Computed values

SCAN run on YAl₃N₄ (space group C2/m, no. 12), (100) face, 19.8 Å film finished: calculated E_g^dir = 1.431 eV
HSE06@PBE run on zinc-blende InP (space group F4̄3m, no. 216), (110) face, 8.3 Å film finished: calculated E_g^dir = 1.936 eV; vs experimental value: bulk InP (sphalerite, F-43m): band gap = 1.35 eV (at Γ)
PBEsol+D3 run on MgGeN2 (space group P3m1), (11-20) surface, 11.2 Å film finished: calculated E_g^dir = 0.606 eV; vs experimental value: MgGeN2 (Pna21): band gap = 4.28 eV (film, optical transmittance)
DFT (LDA) run on anhydrite (CaSO₄) finished: calculated E_g^dir = 6.449 eV